Calculated properties

Within MACE-MPA-0 (machine-learned potential), U$_{2}$BiN$_{2}$ (I4/mmm, No. 139) (+0.8% biaxial strain in the (001) plane) is found to have a volume of 19.2 Å³/atom. Experiment gives unstrained U2BiN2 (I4/mmm) a volume of 19.37 Å³/atom (diffraction).